First-principles data

Sc2AsTe [P63/mmc] | r2SCAN+D3(BJ)-ATM | mean atomic volume 22.5 A^3/atom
InAl<sub>2</sub>P<sub>2</sub>Sb [I-4m2] | r2SCAN (remark: without LO-TO splitting) | ω<sub>max</sub>(Γ) 404 cm-1
TiCu<sub>3</sub>S<sub>4</sub> [I-42m] | vdW-DF3-opt2 | density of states N(E) averaged over approximately E<sub>F</sub> ± 0.2 eV 0.909 states/eV per atom
K2OsO2Br3Cl [Fmm2] | LDA | enthalpy of formation -1.39 eV/atom
Al<sub>2</sub>BP<sub>3</sub> [I-4m2], under +2.25% shear between [001] and [110] | HSE06 | computed minimum direct band gap 1.891 eV
NbRh [Cmmm] | TM | density of states N(E) averaged over approximately E<sub>F</sub> ± 0.2 eV 0.916 states/eV per atom | mean carrier speed at the Fermi energy 3.890 10⁵ m/s
B3 MgSe | r2SCAN | lattice thermal conductivity at 300 K, averaged over x, y and z 27.43 W/m-K | average lattice thermal conductivity of the isotopically pure crystal at 300 K 30.45 W/m-K
GeSi<sub>8</sub>C [R3m], at a pressure of 16 GPa | MACE-MPA-0 (machine-learned potential) | lowest Γ-point phonon frequency excluding acoustic modes (imaginary reported as negative) 50.25 cm-1
Heusler FeCo<sub>2</sub>Ge [Fm-3m], +1.2% uniaxial strain parallel to [110] | PBEsol | magnetic moment 1.35 Bohr magnetons per atom; vs measured: unstrained FeCo2Ge (full-Heusler, Fm-3m): saturation moment per atom 1.385 μB
CuHg<sub>2</sub>InTe<sub>4</sub> [Cm] | MACE-MPA-0 (machine-learned potential) | mean atomic volume 34.1 A^3/atom
ordered Mg<sub>0.2</sub>Zn<sub>0.8</sub>S<sub>0.6</sub>Te<sub>0.4</sub> [Imm2], +1% uniaxial strain parallel to [100] | PBEsol | energy relative to the unstrained structure 0.529 meV per atom | uniaxial stress σ (positive in tension) 0.727 GPa
Nb<sub>4</sub>V<sub>2</sub>CN [P-3m1] | HSE06 | density of states N(E) averaged over approximately E<sub>F</sub> ± 0.2 eV 0.427 states/eV per atom | spin polarization around the Fermi energy 21.46 % | maximum local spin moment 2.215 Bohr magnetons